Calculated properties

Formula, Symmetry, Case, Functional, Remark, Result, experimental value
NiAs-type IrSn, -, -, SCAN, -, atomic volume 18.9 Å³/atom, volume 19.05 Å³/atom (diffraction)
ZrCu2In, Fm-3m, at 6 GPa, PET-OMAD-S (machine-learned potential), -, incompressibility 148 GPa, -
Ba2SrAu, P4/mmm, -, GGA-PBEsol, -, resistivity ρ at 300 K 42.1 μΩ-cm, -
Rb2NaLiSe2, P-4m2, -, DFT-LDA, -, m_e* 0.23 m_e, -
LaMn2Ga2, I4/mmm, -, HSE, not the ground state, incompressibility 66 GPa, -
Zr2TiIr2In3, Amm2, -, PET-OMat-S (machine-learned potential), -, lowest zone-center optical phonon frequency (negative if imaginary) 73.53 cm^-1, -
Te (tellurium), P3221, -, TASK, -, calculated band gap 1.42 eV, Te (helical chains): band gap 0.33 eV
In2Ga3As4P, I-4m2, -, r²SCAN, -, "lowest zone-center optical phonon frequency (negative if imaginary) 52.39 cm^-1; isotropic average of the lattice thermal conductivity tensor at 300 K 21.65 W/m·K; lattice thermal conductivity κ_⊥ (normal to c) at 300 K 24.82 W/m·K; mean phonon thermal conductivity κ_ph at 300 K, excluding phonon-isotope scattering 21.87 W/m·K", -
TlVTe3, C2221, -, MACE-MPA-0 (machine-learned potential), -, atomic volume 31.3 Å³/atom, -
half-Heusler HfPdSn, F-43m, +1.2% biaxial strain in the (111) plane, revM11, -, calculated smallest direct gap 5.758 eV, -
MgPt5P, P4/mmm, -, r²SCAN, without LO-TO splitting, highest-frequency Γ mode without LO–TO splitting 334 cm^-1, -
Pd2CuAl3, P-3m1, -, r²SCAN, -, incompressibility 160 GPa, -
BaCuSn3, I4mm, -, r2SCAN+rVV10, -, atomic volume 26.4 Å³/atom, -
LaPtGe, Fdd2, -, r²SCAN, -, average DOS within approximately ±0.4 eV of the Fermi level 0.595 states/eV per atom; ω_max(Γ) of the simulation cell 226.3 cm^-1, -
Y2Rh4GaB3C2, Amm2, -, GGA-PBEsol, -, atomic volume 13.2 Å³/atom, -
WRu2Zn, P4/mmm, -, HSE, -, E_form -0.18 eV/atom, -